Calculated properties

Task: estimate the r2SCAN+U result for CuFe2Li3O6 (space group No. 12).
Answer: volume 8.9 Å3/atom

Q: What does DFT-r2SCAN give for CaLaMnNbO6 (space group No. 4)?
A: The volume is 12.8 Å3/atom.

Q: What does DFT-r2SCAN give for MnFeB2 (space group Amm2)?
A: The volume is 8.3 Å3/atom.

Task: estimate the HSEsol result for Al2Te6Zn3 (space group No. 146).
Answer: volume 29.4 Å3/atom

Q: What does DFT-r2SCAN give for CrSi (space group No. 198) (no spin)?
A: The volume is 11.8 Å3/atom.
Experimentally, CrSi (P213) has a volume of 12.33 Å³/atom (diffraction).

Q: What does DFT-r2SCAN give for zinc blende AlSb?
A: The volume is 29.5 Å3/atom.
As measured, it has a volume of 28.86 Å³/atom (diffraction).

Q: What does DFT-r2SCAN give for LaRu2C2 (space group Fddd)?
A: The volume is 14.1 Å3/atom.

Q: What does DFT-r2SCAN give for Pd2Te (space group Cmc21)?
A: The volume is 18.6 Å3/atom.